Calculated properties

r²SCAN+rVV10 run on InRb3Sb2 (Ibam) finished: mean atomic volume = 42 Å³ per atom
r²SCAN+rVV10 run on BiSc5Sb4 (I4/m) finished: formation energy from the elements = -1.1 eV atom⁻¹
HSE06 hybrid DFT run on LaMgB5O10 (P21/c) finished: theoretical bandgap energy = 7.8 eV
HSE06 hybrid DFT run on Ca3WO6 (P21/c) finished: theoretical lowest direct bandgap = 4.90 eV, bandgap calculated with spin–orbit coupling (SOC) = 4.64 eV; vs expt.: band gap = 3.6 eV (powder, diffuse reflectance)
r²SCAN+rVV10 run on W2TeSe3 (Cmce) finished: crystallographic density D_x = 9.18 g/cc, ΔE vs. competing phases = 19 meV per atom, cohesive energy (E_coh) = 5.01 eV atom⁻¹
r2SCAN meta-GGA run on HfOTe (P4/nmm) finished: magnetic moment per atom = 0.0 μ_B/atom
r2SCAN meta-GGA run on Zr4O (R-3) finished: theoretical bandgap energy = 0.0 eV
band alignment in G0W0 (on r²SCAN's bands) run on AlNaTe2 (I-42d), (101) slab, against: water (remark: from the mean of two faces 0.4 eV apart) finished: lower of the G0W0 driving forces for HER and OER on the most stable facet at pH 7 = 1.11 eV
HSE06 hybrid DFT run on Ba3As2Se6 (R3c) finished: theoretical bandgap energy = 2.7 eV
RPBE run on PbPt3Sb2 (Cmcm), (010) slab finished: RPBE-calculated hydrogen adsorption energy ΔE_H* = 0.03 eV
a learned potential, on a structure that the potential relaxed and DFT didn't run on Cu12Ca3AgO16 (Fm-3) finished: volume after relaxation with a machine-learning interatomic potential instead of DFT = 10.55 Å³ per atom, MLIP formation energy (MLIP-relaxed structure, no DFT relaxation) = -1.160 eV atom⁻¹, MLIP energy above competing phases (MLIP-relaxed structure, no DFT relaxation) = 51 meV per atom
r²SCAN+rVV10 run on Zn10Sc4Sr3 (P-6m2) finished: formation energy from the elements = -0.3 eV atom⁻¹
r2SCAN meta-GGA run on SnK4Se4 (Pnma) finished: theoretical lowest direct bandgap = 2.22 eV, bandgap calculated with spin–orbit coupling (SOC) = 2.17 eV
learned potential, on a structure that it relaxed and DFT didn't run on TaHfC2 (R-3m), (10-14) slab, slab: large finished: ΔE_H* (MLFF energy and relaxation, not DFT-relaxed) = 0.08 eV
r2SCAN meta-GGA run on V2O (P21/c), spin-unpolarized finished: mean atomic volume = 10 Å³ per atom
r²SCANh run on MoCa2SrO6 (P-1) finished: mean atomic volume = 14 Å³ per atom
r2SCAN meta-GGA run on TlNb2C (R-3m) finished: mean atomic volume = 17 Å³ per atom
r²SCAN+rVV10 run on Ca4N2Cl (R-3m) finished: mean atomic volume = 21 Å³ per atom
DFT (PBEsol) run on Fe2CrTiSb2 (I-42d) finished: G = 57 GPa, modulus of elasticity = 153 GPa
r²SCAN+rVV10 run on AlPtBa (R-3m), (0001) slab finished: work function = 2.7 eV
r2SCAN meta-GGA run on TiHfO4 (C2/m) finished: crystallographic density D_x = 6.34 g/cc, ΔE vs. competing phases = 33 meV per atom, cohesive energy (E_coh) = 7.27 eV atom⁻¹; vs expt.: TiHfO4 (Pbcn): density = 7.21 g/cm³
r2SCAN meta-GGA run on In2MgGeN4 (I-42m), (110) slab finished: surface energy = 1.7 J/m2
r2SCAN meta-GGA run on CaZr12C8O8 (R-3m) finished: bulk elastic modulus = 116 GPa
G0W0 with spin-orbit coupling run on SrCa2GeI2 (F222) finished: theoretical bandgap energy = 1.4 eV
LAK run on TiAs (P63/mmc) finished: magnetic moment per atom = 0.0 μ_B/atom
G0W0 with spin-orbit coupling run on Cd4ZnBe3S8 (Pc) finished: theoretical bandgap energy = 3.8 eV
r2SCAN meta-GGA run on Al4Ga2O9 (P-3c1) finished: crystallographic density D_x = 4.88 g/cc, ΔE vs. competing phases = 14 meV per atom, cohesive energy (E_coh) = 5.93 eV atom⁻¹
r2SCAN meta-GGA run on Sc5Zr11HgB30Bi (P3m1) finished: flatness of the equilibrium crystal habit = 13.85, largest {hkl} Wulff area fraction = 88 %, weighted surface energy of the Wulff shape = 0.55 J/m2
HSE06 hybrid DFT run on Ti3As4O16 (Fd-3) finished: theoretical lowest direct bandgap = 4.89 eV, bandgap calculated with spin–orbit coupling (SOC) = 4.88 eV, crystallographic density D_x = 3.11 g/cc, ΔE vs. competing phases = 34 meV per atom
HSEsol run on Th2N2Te (I4/mmm) finished: magnetic moment per atom = 0.0 μ_B/atom
r2SCAN meta-GGA run on Nb2Ta3S2 (I4/mmm) finished: magnetic moment per atom = 0.0 μ_B/atom
r²SCAN+rVV10 run on HfBeTe (P-3m1) finished: formation energy from the elements = -0.5 eV atom⁻¹